With r2SCAN+rVV10, we obtain for orthorhombic BaSn₂S₅ [Pccn] an E_f of -1.0 eV per atom. Calculations on orthorhombic Ba₂SiO₄ (barium orthosilicate) [Pnma] with r2SCAN meta-GGA yield an E_f of -3.2 eV per atom. Experimentally, it has a formation enthalpy of -2297 kJ/mol, or -3.401 eV/atom (298 K, calorimetry). Calculations on orthorhombic BaB₄S₇ [Pmn2₁] with r2SCAN meta-GGA yield an E_f of -0.9 eV per atom. With r2SCAN meta-GGA, we obtain for orthorhombic Y₃BiO₇ [Cmcm] an E_f of -3.0 eV per atom.